Task: estimate the DFT (r2SCAN) result for monoclinic Co2SiP in P2_1/m, No. 11.
Answer: bulk elastic modulus 209 GPa

Q: What does DFT (r2SCAN) give for monoclinic AgS3O10 in C2/c, No. 15?
A: The bulk elastic modulus is 22 GPa.

Q: What does DFT (r2SCAN) give for W2B in I4/mcm?
A: The bulk elastic modulus is 348 GPa.

Task: estimate the DFT (LDA) result for tetragonal Ti2AuC in P4/nmm, No. 129.
Answer: atomic volume 13.1 Å^3/atom

Q: What does DFT (r2SCAN) give for the (01-12) surface of Al2Cr4O9 in P-3c1?
A: The surface energy per unit area is 1.71 J/m^2.

Task: estimate the r2SCAN+U result for trigonal YFeSb2O6 in P-31c, No. 163.
Answer: formation enthalpy -2.09 eV atom⁻¹

Task: estimate the DFT (r2SCAN) result for cubic NbCo in Pm-3m, No. 221.
Answer: magnetic moment per atom 0.93 μ_B/atom

Q: What does DFT (r2SCAN) give for tetragonal Ca2RuN2 in I4/mmm, No. 139?
A: The atomic volume is 15.9 Å^3/atom.

Task: estimate the DFT (r2SCAN) result for hexagonal RaGe4O9 in P-6c2, No. 188.
Answer: formation enthalpy -2.06 eV atom⁻¹

Q: What does DFT (r2SCAN) give for Pa2Ni9P in P-6m2?
A: The atomic volume is 13.2 Å^3/atom.

Q: What does DFT (r2SCAN) give for Ni2Ir3B3 in Imm2?
A: The formation enthalpy is -0.16 eV atom⁻¹.

Task: estimate the derived from HSE06, and from the study of self-trapping (r2SCAN+rVV10, with the carrier's self-interaction removed), with any spin-orbit correction result for orthorhombic Mg3Zn12GeF32 in Cmmm, No. 65.
Answer: calculated bandgap with any SOC correction, minus the depth of the hole polaron level 1.33 eV

Q: What does DFT (r2SCAN) give for hexagonal Ni2IrPt2 in P6_3/mmc, No. 194?
A: The formation enthalpy is -0.05 eV atom⁻¹.

Q: What does DFT (r2SCAN) give for triclinic NiAl6TiO12 in P-1, No. 2?
A: The magnetic moment per atom is 0.00 μ_B/atom.

Task: estimate the r2SCAN+rVV10 result for Ba4AsSe3 in I4/mmm (remark: the magnetic order is undecided).
Answer: largest atom-resolved magnetic moment 0.55 μ_B, saturation magnetization 0.00 T, absolute spin polarisation at the Fermi level 0.00 % and E(lowest non-FM order) − E(FM) -3 meV per magnetic atom

Task: estimate the DFT (r2SCAN) result for monoclinic Ir10Cu2Au16Be12Cd2Al3 in Cm, No. 8.
Answer: atomic volume 13.7 Å^3/atom

Q: What does DFT (r2SCAN) give for the (001) monoclinic CsPd2Sb2 surface in C2/m, No. 12?
A: The workfunction is 1.21 eV.

Q: What does r2SCAN+rVV10 give for trigonal Sr2Ca5Zn2As2Se6 in P-3m1, No. 164?
A: The decomposition energy (negative if stable) is 8 meV per atom.

Task: estimate the r2SCAN+rVV10 result for tetragonal SrPbS2 in I4_1/amd, No. 141.
Answer: bulk elastic modulus 57 GPa

Q: What does r2SCAN+U give for tetragonal NiSc2O4 in P4_122, No. 91?
A: The G is 57 GPa and the E-modulus is 154 GPa.

Q: What does DFT (r2SCAN) give for orthorhombic La5YO8(NO3)2 in Cmmm, No. 65?
A: The magnetic moment per atom is 0.00 μ_B/atom.

Q: What does r2SCAN+rVV10 give for the (0001) trigonal HgCd2F6 surface in P3_112, No. 151?
A: The valence band maximum below the vacuum level is 8.29 eV.

Q: What does DFT (r2SCAN) give for Sc3Zr4Hg4B12 in P-3m1?
A: The volumetric mass density is 8.07 g/cm³, the decomposition energy (negative if stable) is 27 meV per atom, the energy of cohesion is 5.65 eV atom⁻¹ and the total density of states (TDOS) at EF is 0.21 per eV per atom.

Q: What does a hybrid's calculation of manganese's light (HSE06 ΔSCF on r2SCAN+U's structure, scaled to measurement) give for tetragonal CaCdBe(SO4)F4 in I-4m2, No. 119 (ion: Mn2+, site: Ca)?
A: The emission energy Eem of Mn²⁺ is 2.68 eV.

Task: estimate the hybrid DFT (HSE06) result for orthorhombic Mg3B2N4 in Ccce, No. 68.
Answer: calculated E_gap 3.03 eV

Task: estimate the r2SCAN+rVV10 result for tetragonal Y5Au2Bi in I4/mcm, No. 140.
Answer: G 27 GPa and E-modulus 71 GPa

Q: What does hybrid DFT (HSE06) give for monoclinic Gd8AgGa7O24 in P2_1/c, No. 14?
A: The calculated E_gap is 1.79 eV.

Task: estimate the r2SCAN+rVV10 result for the (100) tetragonal Li2BeZnGa2As4 surface in P-4m2, No. 115.
Answer: surface energy per unit area 0.77 J/m^2

Task: estimate the G0W0@r2SCAN (with r2SCAN's spin-orbit coupling added) result for triclinic RbAg2VSe3S in P1, No. 1.
Answer: smallest direct bandgap in single-shot GW (G₀W₀) with spin–orbit effects 2.02 eV and calculated energy difference between the lowest direct and fundamental quasiparticle gaps (G₀W₀ including spin–orbit coupling) 0.25 eV

Q: What does r2SCAN+rVV10 give for cubic Cs4Li4CrMo3O16 in P-43m, No. 215?
A: The volumetric mass density is 3.36 g/cm³, the decomposition energy (negative if stable) is 15 meV per atom and the energy of cohesion is 5.04 eV atom⁻¹.

Task: estimate the hybrid DFT (HSE06) result for monoclinic Ba3Si2O7 in P2_1/c, No. 14.
Answer: calculated minimum vertical gap between the valence and conduction bands 5.73 eV

Task: estimate the hybrid DFT (HSE06) result for Cu4Al20TeS31 in P1.
Answer: calculated minimum vertical gap between the valence and conduction bands 2.74 eV and calculated energy gap including spin-orbit interaction 2.72 eV